MgSc2Fe(110) surface [P4/mmm] (8.8 Å film) was studied in MACE-MPA-0 (machine-learned potential), where its E_surf equals 1.18 J m-2.

Within r²SCAN+SOC, indium incorporated on the tin sublattice (4-fold site) in La2Cu4AlSn3 [C222] (1 in 9) is found to have a density of states N(E) averaged over approximately EF ± 0.4 eV of 0.384 states/eV per atom.

Ca2IrZn6(10-10) surface [P-3m1] (9.6 Å film) was studied in PET-OMat-S (machine-learned potential), where its E_surf equals 0.66 J m-2.

Pt3Ag2 [C2/m] was studied in SOGGA, where its density of states N(E) averaged over approximately EF ± 0.4 eV equals 0.834 states/eV per atom.

A neutral Te vacancy (site 2 of 7) in Cd2Hg3Zn2Te7 [Cm] (42-atom cell, from the pure elements) was studied in MACE-MPA-0 (machine-learned potential), where its formation enthalpy equals 1.04 eV.

Ni5Au4 [I4/mmm] was studied in MACE-MPA-0 (machine-learned potential), where its E_f equals 0.10 eV per atom.

Within rVV10, a neutral sulfur vacancy (next to 2 Mo and 1 W) in WTiMo2S8 [Pmm2] (24-atom cell, from the pure elements) is found to have a formation enthalpy of 3.28 eV.

Ag2ZnIn2S5(010) surface [Cm] (7.9 Å film) was studied in HSE06, where its calculated direct band gap equals 2.044 eV.

Within r²SCAN+D3(BJ), HfTe3 [P21/m] is found to have a bulk modulus of 37 GPa. Experiment gives it a bulk modulus of 45.3 GPa (295 K, high-pressure synchrotron powder diffraction).

Within MACE-MPA-0 (machine-learned potential), phosphorus incorporated on the sulfur sublattice (site 5 of 5) in HgZn5S5Se [P3m1] (1 in 20) is found to have a substitution energy E_sub of 1.57 eV.

A (001)-oriented slab of CdSn4Se5 (about 15 Å thick ({100} on the underlying cubic axes), with Te for the outermost Se) was studied in LDA (remark: doubtful), where its work function equals 4.38 eV.

V2WSiGe5 [P1] was studied in r2SCAN, where its mean separation ⟨d⟩ between germanium and its 10 closest neighbors equals 2.688 Å.

Within HSE06, the (11-20) surface of CsNa5Bi2 [P3m1] (5.4 Å film) is found to have an IP of 2.63 eV.

Within mBEEF, Hg substituting for Zn in ZnC2O4 [P21/c] (1 in 6) (remark: doubtful: it includes the strain energy of another functional's geometry) is found to have a substitution energy E_sub of 2.89 eV.

Within r2SCAN, a neutral Au vacancy in Ti3AuH3 [Pm-3n] (28-atom cell) is found to have an average outward displacement of the defect's nearest neighbors of -0.051 Å and a largest atomic shift in the host crystal of 0.293 Å.

Arsenic incorporated on the selenium sublattice (next to 1 Rh and 2 Sb) in a sheet of RhSbSe4 (1 in 24) was studied in HSE06 (remark: doubtful), where its M_tot per cell equals 1 μ_B.